Crystal & Space group & Case & expt. & Functional & Remark & Result \\
\hline
ice VIII (dihydrogen monoxide) & I4_1/amd & (001) plane strained biaxially by -1% & unstrained H2O (I41/amd): volume = 6.20 Å³/atom (diffraction) & CHGNet 0.3.0+D3(BJ) (machine-learned potential) & - & atomic volume 6.2 Å3/atom \\
trigonal YAl7N8 & P3m1 & - & - & GGA-PBE & - & orientationally averaged effective hole mass (harmonic average) 1.093 m_0 \\
hexagonal TaNbTiN3 & P-6m2 & under uniaxial strain of +2% in the [11-20] direction & - & revTPSS & - & atomic volume 10.5 Å3/atom \\
Rb2AgInCl6 double perovskite & - & - & - & GGA-PBEsol & - & atomic volume 27.3 Å3/atom \\
orthorhombic CsTiTeSe & Pmm2 & - & - & DFT-LDA & - & formation energy -0.75 eV/atom \\
alpha-quartz SiO2 & P3221 & -1.2% biaxial strain in the (0001) plane & unstrained SiO2 (P3121): volume = 12.58 Å³/atom (diffraction) & GGA-PBEsol & - & atomic volume 12.6 Å3/atom \\
cubic AlB3As4 & P-43m & (001) plane strained biaxially by -3% & - & MACE-MPA-0 (machine-learned potential) & - & ΔE vs. the undeformed cell 12.58 meV/atom; average in-plane normal stress (+ tensile, − compressive) -4.340 GPa \\
hexagonal Zr3Al3C5 & P6_3/mmc & (11-20) plane strained biaxially by -1.2% & - & GGA-PBEsol & - & atomic volume 11.8 Å3/atom \\
orthorhombic CdZnSeO & I2_12_12_1 & - & - & GGA-PBEsol & - & Voigt–Reuss–Hill shear modulus 18.29 GPa; E_VRH 51.10 GPa; Poisson's ratio (Voigt–Reuss–Hill average) 0.397; aggregate compressional wave velocity VP 4.231 km/s; speed of sound (shear waves, polycrystal) 1.749 km/s; θD from elastic constants 221.1 K \\
RuIrCu2Al5 & Pmm2 & - & - & PET-OMat-S (machine-learned potential) & - & atomic volume 16.6 Å3/atom \\
rhombohedral GaAl3S6 & R3 & (0001) plane strained biaxially by +1.6% & - & GGA-PBE & without LO-TO splitting & highest optical phonon frequency at Γ 369 1/cm \\
cubic Tl2InCrF6 & Fm-3m & - & - & PBE+U & - & atomic volume 18.7 Å3/atom \\
SbBP2 & P3m1 & at 4.5 GPa & - & rev-vdW-DF2 & - & average DOS within approximately ±0.4 eV of the Fermi level 0.298 states/eV per atom \\
orthorhombic TaNiH & Amm2 & - & - & GGA-PBE & - & atomic volume 10.3 Å3/atom \\
4H-SiC & P63mc & - & SiC (cubic, F-43m): smallest direct gap = 6.0 eV (300 K) & GGA-PBE & - & theoretical minimum direct band gap 3.340 eV \\
rhombohedral Zn3GeO4 & R3m & (0001) plane strained biaxially by +0.5% & - & rev-vdW-DF2 & doubtful: the gap is so narrow that the bands may be inverted & electron band mass 0.16 m_0 \\
trigonal Al2NP & P3m1 & - & - & SevenNet-l3i5 (machine-learned potential) & - & formation energy -0.73 eV/atom \\
hexagonal CuSiN2 & P-6m2 & - & - & PBE+D3(BJ) & doubtful & formation energy 0.48 eV/atom \\
2H-GaCuO2 & - & - & GaCuO2 (phase not stated): optical gap = 3.6 eV (direct absorption edge, at F and L points) & HSE06+D3(BJ)-ATM & - & theoretical band gap Eg 2.19 eV \\
trigonal Ga2AlN3 & P3m1 & P3m1 ordering, 33% unlike pairs & - & GGA-PBEsol & - & formation energy -0.92 eV/atom \\
Cd2BiI & - & sheet & - & HSE & doubtful & VBM depth below vacuum 4.17 eV \\
monoclinic Zr2TiGeO8 & Cm & (100) plane strained biaxially by +3% & - & PET-OMAD-S (machine-learned potential) & - & ΔE vs. the undeformed cell 14.21 meV/atom; average in-plane normal stress (+ tensile, − compressive) 5.514 GPa \\
Ti & P6/mmm & -0.8% biaxial strain in the (11-20) plane & - & GFN1-xTB (tight binding) & - & ΔE vs. the undeformed cell 1.445 meV/atom; average in-plane normal stress (+ tensile, − compressive) -1.945 GPa \\
tetragonal Cs5Mn3O6 & I-42d & - & - & r²SCAN & - & largest atomic spin magnetic moment 4.280 μB \\